First-principles data

Zr3Ti3BSb2 (space group P-62m) by r²SCAN → volume 18.6 Å³ per atom
ZrZnGa2 (space group No. 123) by r²SCAN → volume 16.5 Å³ per atom
Cu3Au-type PdCu3 by r²SCAN → volume 12.4 Å³ per atom; vs measured: volume 12.56 Å³/atom (diffraction)
Sr4SiTeS (space group No. 24) by r²SCAN+rVV10 → volume 31.3 Å³ per atom
Hf3Zr2Nb3N8 (space group No. 67) by r²SCAN → volume 11.4 Å³ per atom
Zr7Nb6N15 (space group No. 12) by r²SCAN → volume 12.1 Å³ per atom
CsGaSe3 (space group No. 14) by r²SCAN+rVV10 → volume 31.7 Å³ per atom; vs measured: volume 32.34 Å³/atom (diffraction)
Sn2SbTe (space group No. 166) by r²SCAN+rVV10 → volume 30.9 Å³ per atom
Sc5Hf3 (space group No. 38) by r²SCAN → volume 23.6 Å³ per atom
Ba15Sc16Ir4O45 (space group No. 1) by r²SCAN → volume 14.2 Å³ per atom
RbYO2 (space group No. 166) by r²SCAN+rVV10 → volume 16.9 Å³ per atom
Cd15Zn16AlPTe31 (space group No. 8) by HSEsol → volume 30.4 Å³ per atom
MgIn2Se4 (space group Imma) by r²SCAN+rVV10 → volume 25.5 Å³ per atom
Mg15ZnGe16Sb31P (space group No. 1) by HSEsol → volume 30.1 Å³ per atom
vanadium disilicide (space group No. 139) by r²SCAN → volume 12.6 Å³ per atom; vs measured: VSi2 (P6422): volume 12.82 Å³/atom (diffraction)
BiPaO4 (space group No. 141) by r²SCAN → volume 13.7 Å³ per atom
BiSnNb2S4 (space group P3m1) by r²SCAN+rVV10 → volume 21.5 Å³ per atom
Sr11P6O2 (space group No. 5) by r²SCAN → volume 28.2 Å³ per atom
InMo3O6 (space group P1) by r²SCAN → volume 15.3 Å³ per atom
Tb2PbO (space group No. 129) by r²SCAN → volume 22.6 Å³ per atom
Al7Ge2P7 (space group No. 160) by r²SCAN+rVV10 → volume 20.8 Å³ per atom
orthorhombic SiP2 (space group Pnma) by HSE → volume 22.4 Å³ per atom; vs measured: SiP2 (Pa-3): volume 15.36 Å³/atom (diffraction)
LiGeO2F (space group No. 61) by r²SCAN+rVV10 → volume 9.0 Å³ per atom
CuSi2P3 (space group Cc) by HSE → volume 17.9 Å³ per atom